First-principles data

r²SCAN run on orthorhombic Sr₃Mo₂Al₃ in No. 63 finished: V/N = 30.2 Å3/atom
PET-MAD, harmonic, on a structure that the potential relaxed and DFT didn't run on monoclinic Ag₃PdGaO₄ in No. 10 finished: minimum optical mode frequency at Γ from a machine-learning force field (MLFF, imaginary modes negative) = 13 cm⁻¹, maximum phonon frequency at Γ from a machine-learned interatomic potential (no NAC) = 645 cm⁻¹, MLIP-predicted frequency of the softest cell-doubling mode (negative for an unstable mode) = -3 cm⁻¹, phonon ω_max (MLIP) = 646 cm⁻¹
r²SCAN run on hexagonal NiTa₃Nb₂N₆ in No. 187 finished: enthalpy of formation = -1.05 eV per atom
HSE06 run on hexagonal CuFeSc₂O₅ in No. 187 finished: max. atomic moment = 3.83 Bohr magnetons, μ_0M_s = 0.00 T, ferromagnetic stabilization energy relative to the lowest competing magnetic order = -224 meV per magnetic atom
r²SCAN run on CuNiO3 in R3c, (0001) surface (remark: may be polar) finished: E_surf = 1.18 J/m2
r2SCAN+U run on monoclinic BaNiInO₄ in No. 9 (remark: the magnetic order is undecided) finished: net magnetization = 0.00 Bohr magnetons per atom
r²SCAN run on monoclinic Ca₃MoO₅ in No. 14 finished: enthalpy of formation = -2.76 eV per atom
r2SCAN+rVV10 run on InTe-I finished: theoretical bandgap = 0.00 eV; vs measured: band gap 0.4 eV (tetragonal TlSe-type, 77 K, scanning tunnelling spectroscopy)